| compound | space group | system | functional | result | measured |
|---|---|---|---|---|---|
| Ru2MnPt3Ni2 | Cmmm | - | LDA (VWN) | density of states within about 0.2 eV of the Fermi level 1.521 states/eV per atom; spin polarisation near the Fermi level 0.09 %; largest spin moment on one atom 2.384 μB | - |
| cuprite (red copper oxide) | - | +2% [110] uniaxial strain | DFT-LDA | volume 12.1 Å³/atom | unstrained Cu2O (Pn-3m): volume 12.97 Å³/atom (diffraction) |
| Mo2CoNiSi2 | R-3m | -1% biaxial strain in the (0001) plane | optB88-vdW | density of states within about 0.2 eV of the Fermi level 0.681 states/eV per atom | - |
| Mn3Au3O8 | R32, no. 155 | - | DFT (PBE) | density of states within about 0.4 eV of the Fermi level 0.298 states/eV per atom; spin polarisation near the Fermi level -22.53 %; largest spin moment on one atom 3.358 μB | - |